DFT results

According to r2SCAN meta-GGA, In4 La3 Pt4 [Immm, no. 71] has a formation energy of -1.03 eV/atom.
At the r2SCAN+rVV10 level, Cd(C6H4N5)2·2H2O(11-1) surface [P21/c, no. 14] shows a semilocal electron affinity of 3.61 eV and a semilocal ionisation energy of 7.18 eV.
According to r2SCAN meta-GGA, Co1 Mg2 Sc2(001) surface [I4/mmm, no. 139] (remark: on (001), next to Mg) has a barrier to splitting gaseous CH4 in r2SCAN of 1.786 eV and a transition-state energy for splitting CH4 in r2SCAN of 1.79 eV.
According to r2SCAN meta-GGA, B1 Ca2 N1 [C2/m, no. 12] has a density of 2.20 g/cm³, an energy above competing phases of 15 meV/atom, a cohesive energy of 4.61 eV/atom and a states at Fermi level of 0.29 per eV per atom.
At the r2SCAN+U level, Al15 Cu8 Fe1 O32 [C2/m, no. 12] shows a net magnetic moment of 0.00 μB/atom.
At the r2SCAN meta-GGA level, Hf1 N4 Ti4(310) surface [I4/m, no. 87] shows a surface energy of 1.61 J/m2.
At the r2SCAN+rVV10 level, pilsenite (Bi4Te3) shows a density of 8.35 g/cm³, an energy above competing phases of -8 meV/atom, a cohesive energy of 2.73 eV/atom and a states at Fermi level of 0.02 per eV per atom. In experiments on Bi4Te3 (R-3m), the density is 8.45 g/cm³ (pilsenite).
According to HSE06 with spin-orbit coupling where it matters, at 300 K, HoInS2 [R-3m] (remark: without spin-orbit coupling) has a density-of-states mass of the holes in HSE06 of 0.35 mₑ.
At the PBE0 level, monoclinic hafnium oxide [P21/c, no. 14] shows a formation energy of -3.65 eV/atom. When it is measured, the formation enthalpy is -1145 kJ/mol (298 K, Barin thermochemical tables).
At the r2SCAN meta-GGA level, Ac1 C2 Co1 [Amm2, no. 38] shows a formation energy of -0.16 eV/atom.
At the r2SCAN+rVV10 level, As8 In7 Rh1 S32 [I-4, no. 82] shows a density of 3.50 g/cm³, an energy above competing phases of 129 meV/atom and a cohesive energy of 3.33 eV/atom.
At the vdW-DF3-opt2 level, Al1 H1 S2 [Cmc21, no. 36] shows a formation energy of -0.78 eV/atom.
At the r2SCAN+rVV10 level, Al3 N1 O3 [R-3m, no. 166] shows a theoretical band gap of 4.97 eV.
At the r2SCAN meta-GGA level, Ag3 Bi1 Se4(20-1) surface [C2/m, no. 12] shows a work function of 5.39 eV.
According to DD-r2SCANH with spin-orbit coupling, stannite copper cadmium tin sulfide [I-42m, no. 121] has an excess of the least direct gap over the band gap by DD-r2SCANH of 0.00 eV.
At the r2SCAN meta-GGA level, AuTl2Sn3 [P-3m1] shows a net magnetic moment of 0.00 μB/atom.
At the HSE06 hybrid DFT level, petzite Ag3AuTe2 shows a theoretical least direct gap of 0.59 eV and a theoretical band gap with spin-orbit coupling of 0.44 eV. In the lab, Ag3AuTe2 (I4132) shows a band gap of 0.58 eV (cubic petzite, powder, 300 K, UV-Vis-NIR diffuse reflectance).
According to r2SCAN meta-GGA, C1 Nb3 Zn3 [Fd-3m, no. 227] has a bulk modulus of 175 GPa.
According to r2SCAN+rVV10, ordered Hf0.75Zr0.25O2(-111) surface [P1, no. 1] has a surface energy of 1.66 J/m2.
According to r2SCAN meta-GGA, GdPdBi [F-43m] has a shear modulus of 40 GPa and a Young's modulus of 104 GPa. Measurements on it find a Young's modulus of 102 GPa (half-Heusler, polycrystal, spark plasma sintered, PEM).
At the r2SCAN meta-GGA level, Cu3Au4 [I4/mmm] shows a volume of 15.0 Å³/atom.
According to r2SCAN meta-GGA, In1 K3 P2 [Ibam, no. 72] has a shear modulus of 11 GPa and a Young's modulus of 28 GPa.
At the HSE06 hybrid DFT level, Al2 O5 Si1 [Cmcm, no. 63] shows a theoretical band gap of 7.66 eV. Measurements on Al2 O5 Si1 (Pnma) find a band gap of 9.1 eV (single crystal, XPS valence edge plus core-level electron energy loss onset).
At the r2SCAN meta-GGA level, Ir1 K3 O4 [I4/mmm, no. 139] shows a formation energy of -1.39 eV/atom.